DFT results

formula & space group & system & experiment & functional & remark & result \\
\hline
MgAg2SiS4 & I-42m & - & - & DFT (LDA) & - & arithmetic mean of the Voigt and Reuss shear moduli 18.88 GPa; Hill Young's modulus E$_H$ 52.26 GPa; elastic constant C$_{11}$ 92.16 GPa; elastic constant C$_{12}$ 68.32 GPa; elastic constant C$_{13}$ 66.34 GPa \\
Ca$_2$Ir$_2$AlSi & P4mm & - & - & PET-MAD-S 1.6 (machine-learned potential) & - & incompressibility 57 GPa \\
Sr3Sc2O5Te & P4/mmm & - & - & DFT-HSE06 & - & cell volume per atom 17.4 Å³ per atom \\
NbPdGa & I4mm & - & - & WC & - & theoretical band gap 0.00 eV \\
Mg2Hg2Te3Se & Cm & - & - & DFT-PBEsol & - & ΔH$_f$ -0.54 eV/atom \\
NaAgSe & Cmme & - & - & DFT-r2SCAN & doubtful: it relaxed to a cell whose proportions differ from the given one's by over 8% & electron effective mass m* 0.51 m₀ \\
Ca$_4$GeTe$_5$ & I4/mmm & - & - & r2SCAN+rVV10 & - & cell volume per atom 30.9 Å³ per atom \\
Ga$_2$Al$_3$P$_2$Sb$_3$ & R3m & pressure: 1.5 GPa & - & DFT-r2SCAN & - & lowest zone-centre optic mode frequency (negative when imaginary) 38.02 cm-1 \\
Ba$_3$SrBe$_2$As$_4$ & Cm & - & - & PET-MAD-S 1.6 (machine-learned potential) & - & cell volume per atom 29.6 Å³ per atom \\
PbHgSeTe & Cm & - & - & HISS & - & electron effective mass m* 0.16 m₀ \\
TaZrMo2P4 & Amm2 & - & - & AM05 & - & cell volume per atom 15.3 Å³ per atom \\
ReFePd & P3m1 & - & - & HLE17 & not the ground state; doubtful & D(E) averaged from about 0.2 eV below to about 0.2 eV above E$_F$ 1.089 states/eV per atom; Fermi-surface average of v$_F$ 3.451 10⁵ m/s \\
Cu$_2$HgI$_4$ & P$\bar{4}$2m & - & Cu2HgI4 (I-42m): band gap = 1.96 eV (film, optical measurement) & DFT-PBEsol & - & theoretical smallest valence-to-conduction band gap at the same k-point 0.371 eV \\
K$_2$Pb$_2$Se$_3$ & C2/m & - & - & PET-OMat-S (machine-learned potential) & - & cell volume per atom 38.2 Å³ per atom \\
LaPbSbO6 & P312, trigonal & fixed LaSnSbO6 cell & - & DFT-HSE06 & - & theoretical band gap 4.09 eV \\
CaMgHf2O6 & Imm2, No. 44 & - & - & GW (G₀W₀@PBEsol) & - & theoretical band gap 5.56 eV \\